We ran SevenNet-0 (machine-learned potential) on ordered Hf0.5Zr0.5B [P4/mmm] and found that its lowest optical phonon at the zone centre (negative if imaginary) is 115.8 cm⁻¹. We ran MACE-MPA-0+D3(BJ) (machine-learned potential) on NbLu3O7 [Cmcm] and found that its volume is 12.5 Å³ per atom. We ran DFT (PBEsol) on NiGeC [F-43m] and found that its volume is 11.5 Å³ per atom. We ran DFT-LDA on YLaS3 [P3m1] and found that its calculated band gap is 1.98 eV. Experiment gives YLaS3 (P21/m) a band gap of 2.0 eV (at an unstated temperature).